Calculated properties

DFT (PBEsol) gives Ta5W3 (Cmmm) (remark: without LO-TO splitting) an ω_max(Γ) of 199 cm⁻¹.
In the lab, unstrained LuVO4 (I41/a) shows a highest zone-centre phonon of 830 cm⁻¹ (Raman). DFT (PBEsol) gives scheelite-type LuVO4 (I41/a) (+0.5% biaxial strain in the (110) plane) (remark: without LO-TO splitting) an ω_max(Γ) of 827 cm⁻¹.
r2SCAN meta-GGA gives Be2Hg2MgS5 (Imm2) (remark: without LO-TO splitting) an ω_max(Γ) of 563 cm⁻¹.
DFT (PBEsol) gives CsS2Sc (P6_3/mmc) (-3% axial strain in the [1-100] direction) (remark: without LO-TO splitting) an ω_max(Γ) of 365 cm⁻¹.
SevenNet-l3i5 (machine-learned potential) gives In3Ga2P2Sb3 (R3m) (+1% uniaxial strain along [0001]) (remark: without LO-TO splitting) an ω_max(Γ) of 311 cm⁻¹.
DFT (PBEsol) predicts that Ti2NbMo3N6 (R3) (remark: without LO-TO splitting) has an ω_max(Γ) of 624 cm⁻¹.
DFT (PBEsol) predicts that Br3CsPb (Cmcm) (biaxially strained by +3.6% in the (010) plane, cell otherwise fixed) (remark: without LO-TO splitting) has an ω_max(Γ) of 125 cm⁻¹.
r2SCAN meta-GGA predicts that Ca4CdSrTe6 (C2/m) (remark: without LO-TO splitting) has an ω_max(Γ) of 203 cm⁻¹.
r2SCAN meta-GGA predicts that CoMoN2 (P6_3mc) (remark: doubtful; without LO-TO splitting) has an ω_max(Γ) of 834 cm⁻¹.
DFT (PBEsol) gives Bi2O2Te (I4/mmm) (remark: without LO-TO splitting) an ω_max(Γ) of 394 cm⁻¹.
r2SCAN meta-GGA predicts that In2AlAsSb2 (P3m1) (remark: without LO-TO splitting) has an ω_max(Γ) of 346 cm⁻¹.
HSE06+D3(BJ) gives CSe2V2 (R-3m) (remark: without LO-TO splitting) an ω_max(Γ) of 658 cm⁻¹.